Calculated properties

1. Cr2B (space group I4/mcm), (110) surface, no spin: PBE surface energy 3.82 J/m2
2. NV⁻ in diamond with cap Ge at (+2, +1, 0)% strain, 0.57% ¹³C: VASP (PBE) and PyCCE contact coupling a of ¹³C at C1 92.2 MHz, nuclear memories per centre 0.168, Ramsey time T2* 4.12 µs, Hahn-echo time T2 1.75 ms
3. SnS, doped with 10^18.5 cm⁻³ Tl, grown at 360 °C with anion share 1: VASP (PBEsol with hybrid band edges) (remark: in holes, at the solubility limit) log10 of the doping limit per cm³ 20.12
4. Li3SbSe4 (space group P-43m): r²SCAN+rVV10 energy of formation -0.80 eV/atom
5. Ba-O defect in Al9Ga27N36: HSE06 multiphonon capture (equal parabolas, linear coupling) plus radiative capture log10 of the hole capture coefficient -8.93 cm³/s
6. silicon containing 10^16 beryllium atoms per cm³ and grown at 1200 °C: our DFT code (r²SCAN) log10 of the holes per cm³ 16.15, acceptor level 0.0543 eV, log10 of the compensating charge per cm³ 12.9, supersaturation -0.399 eV
7. cubic YOF (space group F-43m): PBEsol ΔSCF, scaled to measurement energy of Ce³⁺'s lowest 4f-5d absorption 3.53 eV, energy of Ce³⁺'s 5d-4f emission 3.39 eV
8. ⅔ Cl + ⅓ H on Si(111) at −3% strain: our DFT code (LDA) (remark: counted from the hydrogen-terminated face) added surface stress 0.0680 N/m
9. AlVO4 (space group Cmcm): r2SCAN energy of formation -2.84 eV/atom
10. BaScSi (space group P4/nmm): PBE magnetisation 0.03 T, size of the spin polarisation at Fermi level 4 %, lead of parallel spins over the best other order 1 meV per magnetic atom
11. MgCdF4 (space group P2/c): G0W0 from r²SCAN least direct gap by G0W0 from r2SCAN 8.71 eV, excess of the least direct gap over the band gap by G0W0 from r2SCAN 0.32 eV
12. CaLa4N4H(310) surface (space group I4/m): r²SCAN+rVV10 work function 2.27 eV
13. Pd4PtSnP (space group Pmm2): r2SCAN volume 15.7 Å³/atom
14. wurtzite AlAs(10-10) surface (space group P63mc): HSE06, with the vacuum from r²SCAN+rVV10 ionisation energy by HSE06 5.73 eV, electron affinity by HSE06 at the most stable face 3.33 eV; vs experiment: AlAs (F-43m): ionisation energy 6 eV; AlAs (zincblende, F-43m): electron affinity 3.5 eV (298 K)
15. NiFe2As2Te4 (space group P21/c), (010) surface, no spin: r²SCAN+rVV10 surface energy 0.83 J/m2
16. Ta7Mo2In (space group Cmcm): r²SCAN+rVV10 net moment 0.00 μB/atom
17. Tl in Cu at 237 °C and +0.5 GPa: PBEsol (remark: positive pressure is hydrostatic tension) solute-vacancy binding energy 0.404 eV, solute's relaxation volume 11.5 Å³
18. Na2PO3 (space group C2/m): r2SCAN calculated least direct gap 5.75 eV
19. Y3SnC (space group Pm-3m): r²SCAN+rVV10 energy of formation -0.81 eV/atom
20. Ra2ScInO5 (space group Ima2): r2SCAN net moment 0.00 μB/atom
21. PdPtSi3 (space group P63mc), compare: mixture: BEEF-vdW formation energy in BEEF-vdW -0.308 eV per atom, spread of the formation energy over BEEF-vdW's ensemble 0.136 eV per atom, spread of the energy above the mixture of its competing phases 28 meV per atom, share of the ensemble in which it lies below the mixture of its competing phases 0.0 %
22. 10^18.7 cm⁻³ B-doped Si after growth at 1200 °C in 10^−2 bar of hydrogen followed by an anneal at 475 °C: VASP (PBEsol with hybrid band edges) log10 of the holes per cm³ 18.70, log10 of the solubility per cm³ 19.95, supersaturation -0.532 eV
23. Ba2Pd2In(001) surface (space group Immm): r2SCAN work function 1.85 eV
24. LaThN2(021) surface (space group Pmmn): r2SCAN surface energy 1.14 J/m2